DFT results

## Nb2SSe3 (space group P3m1, No. 156)
PBE+D3(BJ) results
ρ_calc: 6.104 g cm⁻³
average nearest-neighbor distance ⟨dNN⟩: 2.551 Å
unit-cell edge length a: 3.393 Å
length of lattice vector c: 12.41 Å
mean distance d_avg of the 6 nearest atoms from the Nb site: 2.563 Å

## CaSnGe2 (space group P4/mmm, No. 123)
DFT (r2SCAN) results
ρ_calc: 5.671 g cm⁻³
average nearest-neighbor distance ⟨dNN⟩: 3.127 Å
unit-cell edge length a: 4.561 Å
length of lattice vector c: 4.280 Å
mean distance d_avg of the 12 nearest atoms from the Ge site: 3.160 Å

## rutile hafnia (space group P4_2/mnm, No. 136)
DFT (r2SCAN) results
ρ_calc: 9.273 g cm⁻³
average nearest-neighbor distance ⟨dNN⟩: 2.087 Å
unit-cell edge length a: 4.838 Å
length of lattice vector c: 3.220 Å
mean distance d_avg of the 6 nearest atoms from the Hf site: 2.090 Å
experiment: HfO2 (tetragonal, P42/nmc): density 10010 kg/m³

## HZO (space group P-4m2, No. 115)
DFT (PBE) results
ρ_calc: 8.071 g cm⁻³
average nearest-neighbor distance ⟨dNN⟩: 2.076 Å
unit-cell edge length a: 3.612 Å
length of lattice vector c: 5.263 Å
mean distance d_avg of the 4 nearest atoms from the Zr site: 2.079 Å

## magnesium iodide (space group P4/mmm, No. 123)
PBE+D3(BJ) results
ρ_calc: 3.258 g cm⁻³
average nearest-neighbor distance ⟨dNN⟩: 2.780 Å
unit-cell edge length a: 5.559 Å
mean distance d_avg of the 4 nearest atoms from the Mg site: 2.780 Å
experiment: MgI2 (hexagonal, P-3m1): density 4.43 g/cm³

## RbLaRu2O6 (space group P4/mmm, No. 123)
DFT (PBE) results
ρ_calc: 6.886 g cm⁻³
average nearest-neighbor distance ⟨dNN⟩: 2.129 Å
unit-cell edge length a: 4.034 Å
length of lattice vector c: 7.744 Å
mean distance d_avg of the 12 nearest atoms from the La site: 2.703 Å

## Cd3PAs (space group Pmm2, No. 25)
DFT (PBEsol) results
ρ_calc: 6.089 g cm⁻³
average nearest-neighbor distance ⟨dNN⟩: 2.676 Å
unit-cell edge length a: 4.319 Å
cell parameter along the b axis: 4.410 Å
length of lattice vector c: 6.345 Å
mean distance d_avg of the 6 nearest atoms from the As site: 2.736 Å

## W3Re (space group Pm-3n, No. 223), biaxially strained by -1.5% in the (001) plane
DFT (PBEsol) results
ρ_calc: 20.04 g cm⁻³
average nearest-neighbor distance ⟨dNN⟩: 2.547 Å
shortest W–neighbor distance in the first coordination shell: 2.457 Å
maximum first-shell bond length around tungsten: 3.066 Å
εzz (z normal to the (001) plane): 0.976 %

## Pb3GeS4 (space group P4/mmm, No. 123)
DFT (r2SCAN) results
ρ_calc: 6.786 g cm⁻³
average nearest-neighbor distance ⟨dNN⟩: 2.829 Å
unit-cell edge length a: 4.142 Å
length of lattice vector c: 11.73 Å
mean distance d_avg of the 6 nearest atoms from the S site: 2.931 Å

## rutile vanadium dioxide, AFM, alternating (101) planes
DFT (PBE) results
ρ_calc: 4.643 g cm⁻³
average nearest-neighbor distance ⟨dNN⟩: 1.914 Å
experiment: VO2 (tetragonal, P42/mnm): density 4.65 g/cm³ (theoretical density)

## TaNbC2 (space group P-6m2, No. 187)
DFT (PBE) results
ρ_calc: 10.63 g cm⁻³
average nearest-neighbor distance ⟨dNN⟩: 2.273 Å
unit-cell edge length a: 3.056 Å
length of lattice vector c: 11.50 Å
mean distance d_avg of the 6 nearest atoms from the C site: 2.276 Å

## CaTiAsCl (space group Pmm2)
DFT (PBEsol) results
ρ_calc: 3.633 g cm⁻³
average nearest-neighbor distance ⟨dNN⟩: 2.519 Å
unit-cell edge length a: 4.373 Å
cell parameter along the b axis: 5.097 Å
length of lattice vector c: 4.067 Å
mean distance d_avg of the 4 nearest atoms from the Cl site: 2.542 Å

## KWO3 (space group Pm-3m, No. 221)
DFT (r2SCAN) results
ρ_calc: 7.448 g cm⁻³
average nearest-neighbor distance ⟨dNN⟩: 2.124 Å
unit-cell edge length a: 3.924 Å
mean distance d_avg of the 12 nearest atoms from the K site: 2.774 Å

## CsPbSnF5 (space group Fmmm, No. 69)
DFT (PBE) results
ρ_calc: 5.206 g cm⁻³
average nearest-neighbor distance ⟨dNN⟩: 2.366 Å
unit-cell edge length a: 10.08 Å
cell parameter along the b axis: 10.19 Å
length of lattice vector c: 13.76 Å
average first-shell bond length around the F site: 2.415 Å

## In6AlSb5As2 (space group R3m)
DFT (PBEsol) results
ρ_calc: 5.468 g cm⁻³
average nearest-neighbor distance ⟨dNN⟩: 2.702 Å
unit-cell edge length a: 4.493 Å
length of lattice vector c: 76.84 Å
mean distance d_avg of the 4 nearest atoms from the Sb site: 2.784 Å

## MgHg3Zn2Te6 (space group P3m1)
DFT (PBEsol) results
ρ_calc: 6.543 g cm⁻³
average nearest-neighbor distance ⟨dNN⟩: 2.732 Å
unit-cell edge length a: 4.484 Å
length of lattice vector c: 22.19 Å
mean distance d_avg of the 4 nearest atoms from the Hg site: 2.796 Å

## YNi2P2 (space group I4/mmm, No. 139)
DFT (PBEsol) results
ρ_calc: 6.528 g cm⁻³
average nearest-neighbor distance ⟨dNN⟩: 2.387 Å
unit-cell edge length a: 3.830 Å
length of lattice vector c: 9.304 Å
mean distance d_avg of the 5 nearest atoms from the P site: 2.258 Å
experiment: a = 3.859, c = 9.332 Å (powder)

## lutetium tantalate (space group I-4m2, No. 119)
DFT (LDA) results
ρ_calc: 8.492 g cm⁻³
average nearest-neighbor distance ⟨dNN⟩: 1.991 Å
unit-cell edge length a: 3.946 Å
length of lattice vector c: 10.55 Å
mean distance d_avg of the 6 nearest atoms from the Lu site: 2.168 Å
experiment: LuTaO4 (phase not stated): density 9.75 g/cm³

## TiRuC (space group P-62m, No. 189)
DFT (PBE) results
ρ_calc: 8.021 g cm⁻³
average nearest-neighbor distance ⟨dNN⟩: 2.286 Å
unit-cell edge length a: 6.055 Å
length of lattice vector c: 3.149 Å
mean distance d_avg of the 11 nearest atoms from the Ti site: 2.552 Å

## Cs3Rb5O4 (space group R3m)
DFT (PBEsol) results
ρ_calc: 3.805 g cm⁻³
average nearest-neighbor distance ⟨dNN⟩: 2.746 Å
unit-cell edge length a: 8.292 Å
length of lattice vector c: 19.57 Å

## GaAlN2 (space group Pm)
DFT (PBEsol) results
ρ_calc: 5.848 g cm⁻³
average nearest-neighbor distance ⟨dNN⟩: 2.051 Å
unit-cell edge length a: 5.067 Å
cell parameter along the b axis: 2.925 Å
length of lattice vector c: 7.168 Å
β (conventional cell): 90.00 deg

## L11 NiCu (space group R-3m)
DFT (PBEsol) results
ρ_calc: 9.423 g cm⁻³
average nearest-neighbor distance ⟨dNN⟩: 2.472 Å
unit-cell edge length a: 2.472 Å
length of lattice vector c: 12.21 Å
mean distance d_avg of the 12 nearest atoms from the Ni site: 2.479 Å

## CrFeRh2 (space group I4/mmm, No. 139)
DFT (PBEsol) results
remark: doubtful
ρ_calc: 10.24 g cm⁻³
average nearest-neighbor distance ⟨dNN⟩: 2.568 Å
unit-cell edge length a: 7.522 Å
length of lattice vector c: 7.191 Å

## Mg2La (space group P6_3/mmc, No. 194)
DFT (PBEsol) results
ρ_calc: 3.902 g cm⁻³
average nearest-neighbor distance ⟨dNN⟩: 3.234 Å
unit-cell edge length a: 3.275 Å
length of lattice vector c: 17.19 Å
mean distance d_avg of the 12 nearest atoms from the La site: 3.409 Å
experiment: Mg2La (Fd-3m): density 3.677 g/cm³